Calculated properties

[r²SCAN, of the electrons alone, at long wavelengths] tetragonal lanthanum copper oxysulfide [P4/nmm, No. 129]: optical refractive index = 2.582, double refraction = 0.199
[DFT-r2SCAN] monoclinic B2KNaO4 [C2, No. 5]: electronic part of the relative permittivity (εel) = 2.34, minimum optical vibrational frequency = 57 cm^-1, frequency of the highest optical mode at the Γ point (LO–TO splitting included) = 1565 cm^-1, Pekar factor 1/ε∞ − 1/ε_0 = 0.297
[r²SCAN+rVV10] monoclinic O2Sb2Se3Sr2 [C2/m, No. 12]: ρ = 5.42 g/cm³, energy above the lowest-energy combination of other phases = -19 meV/atom, E_coh per atom = 4.29 eV atom⁻¹
[r²SCAN+rVV10] monoclinic BBeKO3 [C2/m, No. 12] (remark: without LO-TO splitting): ω_max(Γ) = 1314 cm^-1
[r²SCAN, static, by perturbation theory] tetragonal Ag2CdS4Ti [I-4, No. 82]: static powder d_eff = 52.79 pm/V, maximum static SHG coefficient for parallel polarizations = 72.12 pm/V
[a sum over the Fermi surface (r²SCAN on LDA's structure, without spin-orbit coupling)] tetragonal Au3Cd4Rh [P4/mmm, No. 123]: ρλ along the worst axis = 22.0 10⁻¹⁶ Ω m², spin polarization of the current (negative for minority spin) = 0.0 %
[r²SCAN+rVV10] orthorhombic titanium sesquioxide [Cmcm, No. 63]: average volume per atom = 9.4 Å³ per atom; vs measured: Ti2O3 (R-3c): volume = 10.53 Å³/atom (diffraction)
[G₀W₀@r²SCAN (with r²SCAN's spin-orbit coupling added)] orthorhombic Br2ClRb [Pnma, No. 62]: calculated direct QP gap (G₀W₀+SOC) = 4.75 eV, calculated energy of the minimum direct gap above Eg in G₀W₀ with SO coupling = 0.06 eV
[the Bethe-Salpeter equation (on r²SCAN's bands, from G0W0's gap)] clinopyroxene magnesium metagermanate [C2/c, No. 15], gap: G0W0: calculated first bright exciton energy (based on the G0W0 gap) = 5.42 eV
[DFT-r2SCAN] NbW [Cmme]: electrical resistivity at 300 K = 8.0 μΩ cm
[time-dependent LDA] cubic AlCl6Cs2Rb [Fm-3m, No. 225]: position of the main maximum of −Im(1/ε) in TD-DFT = 22.2 eV
[DFT-r2SCAN] rhombohedral Be3Ni5Si4 [R-3m, No. 166]: electrical resistivity at 300 K = 9.0 μΩ cm